Simulation summary

Calculations on monoclinic Zr<sub>5</sub>Ti<sub>7</sub>O<sub>24</sub> (space group Pc) (start: r²SCAN) with GW (G0W0 from r2SCAN) yield a theoretical band gap of 5.04 eV.
With HSE06 hybrid DFT, we obtain for tetragonal Ag<sub>16</sub>BiGa<sub>7</sub>B<sub>8</sub>S<sub>32</sub> (space group I-4) a theoretical band gap of 2.04 eV.
Measurements on PdSeO3 (P21/m) find an optical gap of 2.71 eV (nanostructure, 2 layers, UV-vis absorption). With HSE06 hybrid DFT, we obtain for monoclinic palladium(II) selenite (space group P2<sub>1</sub>/m) a theoretical band gap of 2.84 eV.
With HSE06 hybrid DFT, we obtain for Ho2O2S (space group P-3m1) (remark: 4f levels left out) a theoretical band gap of 4.12 eV.
With HSE06 hybrid DFT, we obtain for hexagonal InVCl<sub>3</sub> (space group P6<sub>3</sub>cm) a theoretical band gap of 3.36 eV.
Measurements on Ca2CdAs2 (Cmc21) find a band gap of 1.0 eV (UV/vis absorption). With HSE06+D3, we obtain for orthorhombic Ca<sub>2</sub>CdAs<sub>2</sub> (space group Cmc2<sub>1</sub>) a theoretical band gap of 1.49 eV.
With r2SCAN+rVV10, we obtain for tetragonal Sc<sub>4</sub>In<sub>2</sub>N (space group I4/mmm) a theoretical band gap of 0.00 eV.
Calculations on CdAlAsTe (space group R3m) with DD-r2SCANH with spin-orbit coupling yield a theoretical band gap of 1.06 eV.
Calculations on orthorhombic NaV<sub>3</sub>O<sub>7</sub> (space group Pnma) with HSE06 hybrid DFT yield a theoretical band gap of 2.20 eV.
With HSE06 hybrid DFT, we obtain for CoIn24Si11S36 (space group P1) a theoretical band gap of 1.15 eV.
With HSE06 hybrid DFT, we obtain for rhombohedral Sm<sub>2</sub>(CN<sub>2</sub>)<sub>3</sub> (space group R-3c) (remark: 4f levels left out) a theoretical band gap of 4.98 eV.
Calculations on tetragonal niobium oxide tribromide (space group P-42<sub>1</sub>m) with HSE06 hybrid DFT yield a theoretical band gap of 2.97 eV.